First-principles data

Task: estimate the PBE result for the (101) surface of ε-TiH2 in I4/mmm (10.1 Å film).
Answer: computed bandgap 0.00 eV
In the lab, bulk TiH2 (Fm-3m) shows a band gap of 0 eV (metallic, no gap).

Q: What does PBEsol give for beta-MgPd3 in Pm-3m?
A: The computed bandgap is 0.00 eV.

Q: What does rev-vdW-DF2 give for rhombohedral GeBiSbSe4 in R3m?
A: The computed bandgap is 0.32 eV.

Task: estimate the GW (G₀W₀@PBE) result for GaAlO3 in R-3.
Answer: computed bandgap 5.90 eV
In experiments on GaAlO3 (alloy, R-3c), the band gap is 6.45 eV (film, XPS energy-loss onset).